{"formula": "ordered NbW0.5Mo0.5S4", "sg": "Cm", "xc": "GFN1-xTB (tight binding)", "density of electronic states g(E) within roughly 0.4 eV on either side of the Fermi level [states/eV per atom]": 0.644}
{"formula": "ordered Ga0.5Al0.5As0.5Sb0.5", "sg": "R3m", "xc": "PET-MAD-S 1.6 (machine-learned potential)", "lowest ω_opt(Γ) (< 0 if imaginary) [cm^-1]": 59.81}
{"formula": "B2 RuAl", "sg": "Pm-3m", "xc": "DFT-PBE", "mean atomic volume [Å^3/atom]": 13.6, "experiment": "volume = 13.39 Å³/atom (diffraction)"}
{"formula": "SrAuAs", "sg": "P63/mmc", "case": "-3% biaxial strain in the (10-10) plane", "xc": "DFT-r2SCAN", "ΔE vs. the undeformed cell [meV per atom]": 17.49, "average in-plane stress (tensile positive) [GPa]": -3.915}
{"formula": "Cs4BaBr6", "sg": "R-3c", "case": "+2.4% uniaxial strain along [11-20]", "xc": "HSE06@PBE", "calculated Eg [eV]": 5.34}
{"formula": "Li4NH", "sg": "I41/a", "case": "+2% biaxial strain in the (100) plane, other dimensions held", "xc": "DFT-PBE", "calculated Eg [eV]": 2.00}
{"formula": "CaCu5-type SrPt5", "case": "on the lattice of CaPt5", "xc": "DFT-r2SCAN", "density of electronic states g(E) within roughly 0.2 eV on either side of the Fermi level [states/eV per atom]": 0.527}
{"formula": "ordered W0.5Mo0.5S1.5Se0.5", "sg": "P3m1", "case": "+2% biaxial strain in the (0001) plane, other dimensions held", "xc": "GFN1-xTB (tight binding)", "conduction-band effective mass [mₑ]": 0.80}
{"formula": "ordered Li2Sn0.5Si0.5P2", "sg": "Amm2", "case": "at 6 GPa", "xc": "DFT-PBEsol", "mean atomic volume [Å^3/atom]": 16.1}
{"formula": "ZrC", "sg": "R3m", "xc": "RPBE", "remark": "doubtful: it includes the strain energy of another functional's geometry", "total energy with respect to the P63mc structure (form 1) [meV per atom]": 15.70}
{"formula": "YSc2Ga2N5", "sg": "R-3m", "xc": "DFT-PBEsol", "remark": "without LO-TO splitting", "highest Γ-point phonon frequency [cm^-1]": 639}
{"formula": "Nb2Mo4IrPt", "sg": "Pm", "case": "-1.6% uniaxial strain along [010]", "xc": "PW91", "mean atomic volume [Å^3/atom]": 16.1}
{"formula": "LaSc2Ga3N6", "sg": "P3m1", "xc": "PET-MAD-S 1.6 (machine-learned potential)", "remark": "without LO-TO splitting", "highest Γ-point phonon frequency [cm^-1]": 660}
{"formula": "KBiTi2O6", "sg": "P4/mmm", "xc": "DFT-PBE", "calculated direct gap Eg,dir [eV]": 2.281, "experiment": "K0.5Bi0.5TiO3 (alloy, P4mm): optical gap = 3.01 eV (ceramic, direct, UV-visible)"}
{"formula": "CuCd", "sg": "Pm-3m", "case": "+0.5% biaxial strain in the (001) plane", "xc": "DFT-r2SCAN", "theoretical density [g/cc]": 9.275, "mean nearest-neighbour distance [Å]": 2.735, "shortest Cu–X distance (X in the first shell) [Å]": 2.735, "longest Cu bond length in the first coordination shell [Å]": 2.735, "εzz (z normal to the (001) plane) [%]": -0.584}
{"formula": "Sr-åkermanite (Sr2MgSi2O7)", "xc": "DFT-r2SCAN", "calculated direct gap Eg,dir [eV]": 5.523}
{"formula": "Ga6AlP2As5", "sg": "Cm", "case": "+1% uniaxial strain along [100]", "xc": "MS2", "calculated Eg [eV]": 1.16}
{"formula": "β-LiPb", "xc": "DFT-PBEsol", "remark": "without LO-TO splitting", "highest Γ-point phonon frequency [cm^-1]": 258}
{"formula": "SnSi2CGe2", "sg": "P3m1", "case": "at 15 GPa", "xc": "DFT-PBEsol", "density of electronic states g(E) within roughly 0.4 eV on either side of the Fermi level [states/eV per atom]": 0.217}
{"formula": "zincblende InN", "case": "-1.6% biaxial strain in the (001) plane", "xc": "PET-MAD-S 1.6 (machine-learned potential)", "ΔE vs. the undeformed cell [meV per atom]": 3.230, "average in-plane stress (tensile positive) [GPa]": -2.169}
{"formula": "K2TaNbO6", "sg": "R3m", "case": "-4.5% biaxial strain in the (11-20) plane, other dimensions held", "xc": "DFT-PBE", "calculated direct gap Eg,dir [eV]": 2.057}
{"formula": "fluorite-type NiSi2", "case": "+2.4% uniaxial strain along [001]", "xc": "DFT-PBEsol", "density of electronic states g(E) within roughly 0.2 eV on either side of the Fermi level [states/eV per atom]": 0.297, "⟨vF⟩ [10⁵ m/s]": 6.643, "ΔE vs. the undeformed cell [meV per atom]": 1.749, "uniaxial stress σ (positive in tension) [GPa]": 2.162}
{"formula": "ordered GaTe0.75Se0.25", "sg": "P3m1", "xc": "PBE0@PBE", "calculated Eg [eV]": 1.44}
{"formula": "CaZrPd4Bi2", "sg": "R-3m", "case": "+1% biaxial strain in the (0001) plane", "xc": "DFT-PBEsol", "density of electronic states g(E) within roughly 0.2 eV on either side of the Fermi level [states/eV per atom]": 0.262, "ΔE vs. the undeformed cell [meV per atom]": 2.313, "average in-plane stress (tensile positive) [GPa]": 1.820}